Calculated properties

At the PBEsol level, Sr2CaMoO6 in Fm-3m (remark: without LO-TO splitting) shows a highest zone-center phonon frequency of 856 cm⁻¹. According to BLYP, ilmenite-type MgSiO3 (+3% (0001) biaxial strain) (remark: without LO-TO splitting) has a highest zone-center phonon frequency of 715 cm⁻¹. In experiments on unstrained MgSiO3 (R-3), the highest zone-centre phonon is 802 cm⁻¹ (powder, 293 K, Raman spectroscopy).